Calculated properties

| Compound | Symmetry | System | Method | Remark | Result | measured |
|---|---|---|---|---|---|---|
| double perovskite AgAsBr6Cs2 | - | - | r²SCAN | - | density 4.678 g/cm^3; average nearest-neighbor distance 2.923 Å; lattice parameter along the a axis 10.96 Å; mean As-site bond distance (CN = 6) 2.666 Å | - |
| AsB2Sb | P-4m2, No. 115 | - | PBEsol | - | lattice parameter along the a axis 3.530 Å; unit-cell parameter c 5.013 Å; density 5.805 g/cm^3; average nearest-neighbor distance 2.137 Å | - |
| vacancy-ordered double perovskite Cl6Cs2Sn | - | - | GLLB-SC | - | effective mass of electrons 0.67 m_0 | - |
| α-GeTe | R3m, No. 160 | - | SCAN | - | E_f -0.05 eV per atom | formation enthalpy -7.8 kcal/mol (298 K) |
| hexagonal close-packed Lu | - | +1% [0001] uniaxial strain | PBEsol | - | lowest ω_opt(Γ) (< 0 if imaginary) 71.14 1/cm; ρ_ph(300 K) in the ab plane 55.87 μΩ cm; c-axis ρ_e-ph at 300 K 26.59 μΩ cm; electron-phonon coupling parameter 0.591; electron MFP at 300 K 2.549 nm | unstrained Lu (P63/mmc): resistivity 76.6 μΩ cm (in the basal plane, 295 K, handbook value), resistivity 34 μΩ cm (single crystal, along c, at normal temperature), electron–phonon coupling constant 0.31 |
| GaInN2 | P-4m2, No. 115 | - | PBEsol | - | average volume per atom 13.3 A^3/atom | - |
| NaPSn | P6_3mc, No. 186 | - | HSE06@PBE | - | computed minimum direct energy gap 1.916 eV | - |
| C2Nb | P6/mmm, No. 191 | - | PET-MAD-S 1.6 (machine-learned potential) | doubtful: it relaxed to a cell whose proportions differ from the given one's by over 8% | average volume per atom 8.6 A^3/atom | - |
| zinc-blende AlP | F-43m, No. 216 | biaxial ε_∥ = -3%, (001) plane | PBE | - | average volume per atom 20.2 A^3/atom | - |
| Zn2HgSSe2 | I-4m2 | - | PBEsol | - | lowest ω_opt(Γ) (< 0 if imaginary) 29.38 1/cm; directionally averaged lattice thermal conductivity κ_L at 300 K 1.800 W/m·K; phonon thermal conductivity perpendicular to the c-axis at 300 K 2.252 W/m·K; average κ_L at 300 K (isotopically pure) 1.826 W/m·K | - |
| 2H-CSi | P6_3mc, No. 186 | - | PBEsol | without LO-TO splitting | ω_max(Γ) 829 1/cm | CSi (3C (zinc blende), F-43m): highest zone-centre phonon 797.5 cm⁻¹ (292 K, FTIR reflectance) |
| cubic SZn | - | P = 1.5 GPa | PW91 | - | directional harmonic mean hole mass ⟨1/m_h*⟩⁻¹ 0.370 m_0 | SZn (zincblende, F-43m) at ambient pressure: hole mass 0.59 m_e (300 K) |
| TaRhAl2 | P4/mmm | - | PBEsol | - | density 9.367 g/cm^3; average nearest-neighbor distance 2.750 Å; lattice parameter along the a axis 3.962 Å; unit-cell parameter c 3.816 Å; mean Ta-site bond distance (CN = 12) 2.767 Å | - |
| AgAl | P-3m1, No. 164 | - | LDA | doubtful | near-Fermi-level density of states (DOS, window half-width ≈ 0.2 eV) 0.243 states/eV per atom | - |
| Ca3O4Sr | Pm-3m, No. 221 | - | PET-OMat-S (machine-learned potential) | - | ΔH_mix relative to SrO (Fm-3m) and CaO (Fm-3m) 39.84 meV atom⁻¹ | - |
| CsCl-type AgSc | - | - | SCAN | - | average volume per atom 19.6 A^3/atom | volume 19.86 Å³/atom (diffraction) |
| beta-HNi | - | - | PBEsol | - | B_0 223 GPa | bulk modulus 191 GPa (gamma2, fcc metal lattice with octahedral H (rocksalt), powder, 300 K, x-ray diffraction equation of state) |
| In | I4/mmm | at 2 GPa | PBEsol | - | average volume per atom 24.6 A^3/atom | In (I4/mmm) at ambient pressure: volume 26.14 Å³/atom (diffraction) |
| Ge4TaW | P4/mmm, No. 123 | same cell size and shape as TaWSi4 | PBE | - | near-Fermi-level density of states (DOS, window half-width ≈ 0.2 eV) 0.229 states/eV per atom | - |
| GaIn2P3 | P3m1, No. 156 | - | PBEsol | - | E_f -0.24 eV per atom | - |
| LaO3Sc | P-6m2, No. 187 | - | PBEsol | - | elastic modulus C33 344.7 GPa; elastic modulus C44 23.46 GPa; ν_H 0.355; isotropic aggregate V_P 6.282 km/s; S-wave velocity of the polycrystalline material 2.974 km/s; Debye temperature (elastic) 378.1 K | - |
| B2 AlCo | - | +1.6% (001) biaxial strain, out-of-plane dimension fixed | PBEsol | - | average nearest-neighbor distance 2.471 Å; shortest center-to-vertex distance in the Al coordination polyhedron 2.471 Å; distance from Al to its farthest first-shell neighbor 2.471 Å | - |
| rhombohedral KNbO3 | R3m | - | PBE | - | average volume per atom 13.5 A^3/atom | KNbO3 (P4mm): volume 12.98 Å³/atom (diffraction) |
| Cu2La | P6/mmm, No. 191 | - | PBEsol | - | bulk resistivity × MFP, basal plane 9.510 10⁻¹⁶ Ω m²; ρλ along the c-axis 15.88 10⁻¹⁶ Ω m² | - |